DFT results

According to vdW-DF3-opt2, Bi(IO3)2Cl in C2 has a formation energy with respect to competing phases of 20 meV per atom.
At the VASP (r²SCAN) level, InP with 1×10¹³ cm⁻³ Zn at +0.6% strain shows an Eb of 38.0 meV, a r.m.s. radius of 2.64 nm and a temperature of free-carrier freeze-out of 45.0 K.
At the DFT (PBE) level, YOs3B2 in P6/mmm shows a V/N of 13.5 Å³ per atom.
At the r2SCAN meta-GGA level, Ga3Zr2 in Immm (no spin) shows a V/N of 18.4 Å³ per atom. When Ga3Zr2 (Fdd2) is measured, the volume is 17.85 Å³/atom (diffraction).
According to HSE06 hybrid DFT, Bi3O8Re in I2_13 has a calculated min. direct gap of 3.90 eV.
According to r²SCAN+rVV10, CsLaPt4 in P3m1 has an E_form of -0.66 eV atom⁻¹.
According to RPBE, ThCr2Si2-type Co2LaP2 (001) (remark: on (001), nearest to La and P) has an E_ads(dissociated CH4, adjacent fragments, RPBE) of 0.65 eV.
According to rev-vdW-DF2, Cl8PtZn2 in P-3 has a total magnetic moment per atom of 0.00 Bohr magnetons per atom.
According to r2SCAN meta-GGA, Rb2HgO2 in I4/mmm has a mass per unit volume of 5.50 g cm⁻³, a formation energy with respect to competing phases of -248 meV per atom and an atomisation energy per atom of 2.68 eV atom⁻¹.
At the r2SCAN meta-GGA level, LaNiP in P63/mmc shows a V/N of 19.1 Å³ per atom.
According to r²SCAN+rVV10, AcCaI5 in P2/m has a V/N of 44.2 Å³ per atom.
According to VASP (PBEsol), Cd- and O-doped GaAs (N_Cd = 10^16.1 cm⁻³, N_O = 10^17.2 cm⁻³, T_growth = 875 °C, anion share = 0.5) has a log10 of the p-type carrier density in 1/cm³ of 16.34 and a chemical potential excess over saturation of 0.821 eV.
According to DFT (PBE), CeCoSi in P4/nmm has a maximum local magnetic moment of 0.63 Bohr magnetons, a Js of 0.26 T, an abs((N_↑ − N_↓)/(N_↑ + N_↓)) at EF of 88 % and a magnetic energy difference ΔE = E_other − EFM (lowest-energy other order) of 1 meV per magnetic atom.
At the r²SCAN+rVV10 level, InLu3Se6 (100) in Fdd2 shows a surface energy of 0.57 J/m^2.
According to our DFT code (PBEsol), SiO2: α-quartz with 1 O and 1 H added, in charge state +1, structure efa61e has an energy difference ΔE with respect to the starting configuration of -0.09 eV.
At the r²SCAN+rVV10 level, B2 LiMg (face: (1 0 0)) shows a proportion of the equilibrium crystal habit covered by {100} faces of 26 %.
According to DFT (PBEsol), B2O5Si in P-42_1m has a mass per unit volume of 1.58 g cm⁻³.
According to r2SCAN meta-GGA, LaPt2Si2 in P4/nmm has an E_form of -1.19 eV atom⁻¹.
At the r2SCAN meta-GGA level, Ba3KN3Te3 in P2/m shows a mass per unit volume of 4.19 g cm⁻³, a formation energy with respect to competing phases of 24 meV per atom and an atomisation energy per atom of 4.14 eV atom⁻¹.
According to DFT (PBE), Ge5RbSr4 in Cmcm has a V/N of 30.9 Å³ per atom.
At the r2SCAN meta-GGA level, HfZrO4 in P-4m2 shows an electronic dielectric permittivity εel (r2SCAN meta-GGA) of 4.90.
At the r2SCAN meta-GGA level, D019 Ni3Zr (10-11) in P6_3/mmc (no spin) shows a surface energy of 2.54 J/m^2.
According to r2SCAN meta-GGA, AuBa3H5 in Cmcm has an E_form of -0.60 eV atom⁻¹.
At the r²SCAN+rVV10 level, bismuth sulfobromide in Pnma shows a V/N of 29.1 Å³ per atom. When it is measured, the volume is 26.00 Å³/atom (diffraction).